monoclinic Y2La2GePTe2 [P2/m, #10] | WC | mean atomic volume: 28 Å^3/atom
monoclinic TiKO3 [C2/m, #12] | r²SCAN-L | mean atomic volume: 12 Å^3/atom
hexagonal BiZr3 [P63/mmc, #194] | HSE06 hybrid DFT | mean atomic volume: 23 Å^3/atom
cubic indium sesquioxide, +2.4% (001) biaxial strain | PET-OMAD-S+D3(BJ) (machine-learned potential) | mean atomic volume: 13 Å^3/atom [expt.: unstrained In2O3 (Ia-3): volume = 12.94 Å³/atom (diffraction)]
triclinic Sn2CdMgP2As2 [P1, #1] | PET-OMat-S (machine-learned potential) | mean atomic volume: 27 Å^3/atom
VMnCd [I4mm] | optB88-vdW | mean atomic volume: 15 Å^3/atom
rhombohedral AlGaIn2Sb4 [R3m, #160] | AM05 | mean atomic volume: 32 Å^3/atom
tetragonal IrFeSrP2 [I-4m2, #119] | r2SCAN meta-GGA | mean atomic volume: 18 Å^3/atom
tetragonal AlCd2CuS4 [I-4, #82] | PET-OMAD-S (machine-learned potential) | mean atomic volume: 21 Å^3/atom
Rh5Cu [P4/mmm], at 4 GPa | PET-OMat-S (machine-learned potential) | mean atomic volume: 13 Å^3/atom
monoclinic ordered Cu5Sn0.5Ge0.5 [C2/m, #12] | r2SCAN meta-GGA | mean atomic volume: 13 Å^3/atom
stannite-type CdCu2GeTe4 | ωB97X | mean atomic volume: 29 Å^3/atom
tetragonal TlMgRbF4 [I4mm, #107], +2.4% (001) biaxial strain | r2SCAN meta-GGA | mean atomic volume: 17 Å^3/atom
tetragonal V2WTaGe2 [P4mm, #99] | DFT (PBEsol) | mean atomic volume: 15 Å^3/atom
monoclinic NbBaSbO6 [Cm, #8] | HISS | mean atomic volume: 16 Å^3/atom
tetragonal ordered WGe0.5Si1.5 [P4mm, #99] | r2SCAN meta-GGA | mean atomic volume: 14 Å^3/atom
trigonal CuAgF6 [P312, #149] | LDA+U (remark: doubtful: a missing or small moment may come from starting with too little spin, or none) | mean atomic volume: 11 Å^3/atom
tetragonal Cu4Sb [I4/m, #87] | DFT-LDA | mean atomic volume: 13 Å^3/atom
monoclinic Al3InAsPSb2 [Cm, #8] | r2SCAN meta-GGA | mean atomic volume: 27 Å^3/atom
tetragonal Al4Hf2La [I4/mmm, #139] | optB88-vdW | mean atomic volume: 21 Å^3/atom
Ag2WS4 [I-42m] | rVV10 | mean atomic volume: 25 Å^3/atom
monoclinic Mg2HgS3 [Cm, #8] | DFT (PBEsol) | mean atomic volume: 23 Å^3/atom
chalcopyrite silver indium ditelluride, external pressure of 2 GPa | DFT (PBEsol) | mean atomic volume: 32 Å^3/atom [expt.: AgInTe2 (I-42d) at ambient pressure: volume = 33.02 Å³/atom (diffraction)]
tetragonal TlMgCsF4 [I4mm, #107] | r2SCAN meta-GGA | mean atomic volume: 18 Å^3/atom